We ran r2SCANh on Cr2 Cu1 O4 (I41/amd) and found that its band gap by r2SCANh is 1.31 eV. Experiment gives MnFe2O4 (Fd-3m) an optical gap of 1.5 eV (nanostructure, 6 nm, diffuse reflectance). We ran r2SCANh on spinel MnFe2O4 (Fd-3m) and found that its band gap by r2SCANh is 1.19 eV and its excess of the least direct gap over the band gap by r2SCANh is 0.00 eV. We ran r2SCANh on Cu2 Ni1 O5 Si1 (C2/m) and found that its band gap by r2SCANh is 2.67 eV and its excess of the least direct gap over the band gap by r2SCANh is 0.03 eV.